First-principles data

DFT-r2SCAN gives rhombohedral VScC$_2$ (space group R-3m) (spin-restricted) a density of 4.77 g/cm³, a cohesive energy of 6.55 eV/atom and a states at Fermi level of 0.18 per eV per atom.
DFT-r2SCAN predicts that orthorhombic NiFeKAs$_2$ (space group Pmma) has a magnetic moment of 0.00 μB/atom.
DFT-r2SCAN predicts that GaMo$_2$C MAX phase (space group P6$_3$/mmc) has a formation energy of -0.13 eV/atom.
r²SCAN+U gives cubic Co$_4$B$_6$O$_{13}$ (space group I-43m) a formation energy of -2.24 eV/atom.
DFT-r2SCAN gives KFeCoAs2 (space group P4/nmm) a magnetic moment of 0.00 μB/atom.
DFT-r2SCAN predicts that Ru$_2$Hg$_2$O$_7$ pyrochlore has a largest atomic moment of 1.30 μB, a magnetisation of 0.00 T and a lead of parallel spins over the best other order of -119 meV per magnetic atom.
DFT-r2SCAN gives hexagonal Pt$_{13}$Na$_3$B$_2$ (space group P6/mmm) a volume of 16.6 Å³/atom.
r²SCAN+U gives cubic Ni$_6$SiO$_8$ (space group Fm-3m) a largest atomic moment of 1.66 μB, a magnetisation of 0.00 T and a lead of parallel spins over the best other order of -96.1 meV per magnetic atom.
r²SCAN+U gives tetragonal MnNi$_2$Mg$_2$F$_{10}$ (space group P4$_2$/mnm) (remark: the magnetic order is undecided) a magnetic moment of 0.00 μB/atom.
DFT-r2SCAN predicts that hexagonal SnZrLi (space group P6$_3$/mmc) (spin-restricted) has a bulk modulus of 83 GPa.
DFT-r2SCAN gives cubic ordered Ta$_3$Sn$_{0.5}$Si$_{0.5}$ (space group Pm-3) a density of 14.55 g/cm³, an energy above competing phases of 121 meV/atom, a cohesive energy of 7.12 eV/atom and a states at Fermi level of 1.23 per eV per atom.
DFT-r2SCAN gives Fe5NiAs6 (space group Cm) a magnetic moment of 0.23 μB/atom.
r²SCAN+rVV10 predicts that rhombohedral GaBiO$_3$ (space group R3c) has a density of 9.05 g/cm³ and a cohesive energy of 4.52 eV/atom.
DFT-PBE predicts that Sr3CrO5 (space group I4/mcm) has a largest atomic moment of 1.39 μB, a magnetisation of 0.00 T and a lead of parallel spins over the best other order of -1 meV per magnetic atom.
DFT-HSE06 gives orthorhombic ZrSeS (space group Pnma) a calculated least direct gap of 1.37 eV.
DFT-r2SCAN predicts that tetragonal InPd$_2$Ti$_2$ (space group P4/mbm) has a bulk modulus of 146 GPa.
DFT-r2SCAN gives rhombohedral Ga$_2$Ir$_3$Mg$_3$ (space group R3m) a formation energy of -0.41 eV/atom.
r²SCAN+rVV10 predicts that trigonal PaKF$_6$ (space group P-31c) has a magnetic moment of 0.00 μB/atom.
DFT-r2SCAN predicts that monoclinic Co$_2$Sr$_3$O$_5$I$_2$ (space group C2/m) has a largest atomic moment of 2.64 μB, a magnetisation of 0.00 T and a lead of parallel spins over the best other order of -122 meV per magnetic atom.
DFT-r2SCAN gives tetragonal Ru$_4$K$_3$P$_4$ (space group I4/mmm) a shear modulus of 17 GPa and a Young's modulus of 42 GPa.
DFT-HSE06 predicts that hexagonal Be$_3$Ca$_2$SiAs$_2$ (space group P6$_3$/mmc) has a calculated band gap of 0.17 eV.
DFT-r2SCAN predicts that cubic RhNbTi$_2$ (space group Fm-3m) has a volume of 15.7 Å³/atom.
Experiment gives PtCaO3 (Cmcm) a volume of 11.40 Å³/atom (diffraction). vdW-DF3-opt2 gives rhombohedral PtCaO$_3$ (space group R-3) a volume of 12.8 Å³/atom.
DFT-HSE06 predicts that monoclinic Ti$_2$SrN$_2$Br$_4$ (space group P2$_1$/m) has a calculated least direct gap of 1.48 eV.